Simulation summary

Crystal	Space group	System	Functional	Remark	Result	observed
CsKUBr6	F-43m	-	DFT-r2SCAN	-	atomic volume 38 Å3/atom	-
LaSc3Al8	#8	Sc-site Ti (TiSc) (next to 12 Al, 3 La and 1 Sc), 1 in every 9 substituted	DFT-r2SCAN	-	near-Fermi-level density of states (DOS, window half-width ≈ 0.4 eV) 0.539 states/eV per atom	-
M'-type YTaO4	-	Ta-site Sc (ScTa), 1 in every 4 substituted	DFT (LDA)	-	calculated widest gap in the density of states around E_F 3.750 eV; calculated HOMO-LUMO gap 0.000 eV	YTaO4 (P2/c): optical gap 5.1 eV (at an unstated temperature, from absorption and luminescence, on a powder)
RbTl2F7	Cmmm	(100) surface, 10.3 Å film	DFT-HSE06	-	ionisation energy 9.8 eV	-
Co4Pt5Zn(110) slab	#123	3.8 Å thick film	DFT-HSE06	doubtful: the run may have ended in a false, metastable or unconverged electronic or spin state	electron work function 5.0 eV	-
CoAl(11-20) slab	#156	8.0 Å thick film	DFT-HSE06	-	net magnetization 0.9 μB/atom	-
Ti5TaAl2C4	#164	neutral Ti-site vacancy (VTi) (site 3 of 3), 48 atoms per supercell, pure elements as reference	DFT-PBEsol	-	E_form 8.0 eV	-
CoPt2Ni(11-20) slab	#166	5.3 Å thick film	HISS	doubtful: it includes the strain energy of another functional's geometry	E_surf 2.0 J/m^2	-
YAlO3	#62	Al-site Fe (FeAl), 1 in every 8 substituted	DFT-HSE06	doubtful: two programs disagree under PBEsol	calculated widest gap in the density of states around E_F 4.016 eV; calculated HOMO-LUMO gap 4.016 eV; total spin moment m_s of the cell 5 Bohr magnetons; largest local magnetic moment (spin contribution) 4.140 Bohr magnetons	-
CsKO8Cl2	R-3m	-	DFT-HSE06	-	calculated band gap E_g 7.9 eV	-
PtPd5	P-6m2	(11-20) surface, 6.8 Å film	DFT-HSE06	-	calculated band gap E_g 0.0 eV	-
rocksalt MgO	-	-	DFT-PBEsol	-	strong optical absorption onset E_onset at 10 μm⁻¹ 5.399 eV; reflectance R at λ = 589 nm 8.309 %; refractive index at a wavelength of 589 nm 1.810; 589 nm extinction coefficient 0.000; refractive index at a wavelength of 193 nm 2.065; 193 nm extinction coefficient 0.267	refractive index 1.74 (mean index)
ZrO2	P42/nmc	-	DD-r2SCANH	-	calculated widest gap in the density of states around E_F 6.216 eV; calculated HOMO-LUMO gap 6.216 eV	band gap 5.8 eV (tetragonal)
In3Ga3P2As4	#1	As-site Se (SeAs) (site 3 of 4), 1 in every 8 substituted	MS0	doubtful: it includes the strain energy of another functional's geometry	ΔE_sub 0.1 eV	-
Cs4RuO4	-	thin (010)-oriented layer, thickness ≈ 13 Å, indices referred to the ordered cell	DFT-HSE06	-	net magnetization 0.2 μB/atom	-
Ca3Ni4Si4	I-43m	neutral Si-on-Ni antisite, 33-atom cell, from the pure elements	r2SCAN+rVV10	-	E_form 1.1 eV	-